| Compound | Symmetry | System | expt. | Functional | Remark | Result |
|---|---|---|---|---|---|---|
| trigonal ordered Hg₀.₈Cd₀.₂Te | P3m1 | - | - | r2SCAN+rVV10 | - | K0 43 GPa |
| tetragonal hafnia | - | - | HfO2 (phase not stated): formation enthalpy = -1120 kJ/mol (298 K) | r2SCAN | - | formation energy per atom -3.75 eV per atom |
| monoclinic Ta₃V₇Si₆ | Cm | (112) surface | - | r2SCAN | - | surface energy 2.63 J/m2 |
| monoclinic LaMoN₃ | C2/c | - | - | r2SCAN | - | volume 16.3 Å^3/atom |
| orthorhombic V₃CAs | Cmcm | (130) surface | - | r2SCAN | - | work function Φ 4.29 eV |
| pyrite-type ZnSe2 | Pa-3 | - | - | r2SCAN+rVV10 | - | volume 20.6 Å^3/atom |
| cubic CoIrBe₂ | Fm3̄m | (110) surface | - | r2SCAN | - | work function Φ 4.91 eV |
| orthorhombic Ag₂SiTe₂Se | Cmc2₁ | - | - | r2SCAN | - | volume 28.4 Å^3/atom |
| FeWN2 | P63/mmc | - | - | r2SCAN | - | volume 9.8 Å^3/atom |
| ReO3-type aluminium fluoride | - | - | AlF3 (hexagonal, R-3c): formation enthalpy = -1504.1 kJ/mol (298 K) | r2SCAN | - | formation energy per atom -3.86 eV per atom |
| orthorhombic Ti₃Mo₃B₄ | Amm2 | - | - | r2SCAN | - | formation energy per atom -0.72 eV per atom |
| rhombohedral Sc₄BSe₃ | R3̄m | - | - | r2SCAN+rVV10 | - | formation energy per atom -1.48 eV per atom |
| tetragonal Gd₂MoO₆ | I4₁/acd | - | - | r2SCAN+U | - | formation energy per atom -3.11 eV per atom |
| tetragonal ThMn₂Si₂ | I4/mmm | (114) surface | - | r2SCAN | - | surface energy 1.65 J/m2 |
| orthorhombic Sc₃As₂ | Pnma | - | volume = 20.49 Å³/atom (diffraction) | r2SCAN | - | volume 20.6 Å^3/atom |
| orthorhombic Ca₂AuZn₅ | Cmcm | (132) surface | - | r2SCAN | - | surface energy 0.85 J/m2 |
| hexagonal SrPt₃Cu₂ | P6/mmm | - | - | r2SCAN | +2.07 eV and +1.81 eV on other faces | hydrogen adsorption energy minus sulfur adsorption energy with the r2SCAN meta-GGA functional 1.16 eV |
| tetragonal Gd₂RuCd | P4/mmm | - | - | r2SCAN | - | volume 23.4 Å^3/atom |
| orthorhombic Na₄AgCl₅ | Immm | - | - | an optimally tuned hybrid (PBE-based, with a spin-orbit correction) | - | min. direct gap minus Eg (optimally tuned hybrid DFT) 0.47 eV |
| hexagonal YHf₃N₄ | P6₃/mmc | - | - | r2SCAN | - | r²SCAN adsorption energy of H -1.23 eV |
| ZrFe2Si2 | Pbcm | no spin | - | r2SCAN | - | volume 13.0 Å^3/atom |
| monoclinic AgZnGaTe₃ | Cm | neutral Ag monovacancy, at the Ag-rich extreme | - | r2SCAN+rVV10 | - | defect formation enthalpy ΔHf 0.18 eV |
| orthorhombic Rb₂PbO₃ | Cmc2₁ | - | - | HSE06+D3 | - | net magnetic moment μ 0.00 μB per atom |
| Zr5C4O | R-3m | (0001) surface | - | r2SCAN | - | r²SCAN adsorption energy of F -3.322 eV |